wurtzite CdSe in P63mc by HSEsol → highest Γ phonon frequency (with NAC) 210 cm⁻¹; vs measured: zone-centre LO phonon = 213.9 cm⁻¹ (wurtzite, E1, Raman)
Bi2MnTe4 in #166 by revPBE (remark: it relaxed far from the starting structure) → E_form -0.23 eV atom⁻¹
Eu2ZnGe2OS6 in P-421m by r2SCAN+D4 → magnetization M 1.17 μB per atom
orthorhombic Ag8SnSe6 by r2SCAN0 (remark: it relaxed far from the starting structure) → cell volume per atom 23.3 Å^3/atom; vs measured: volume = 22.80 Å³/atom (diffraction)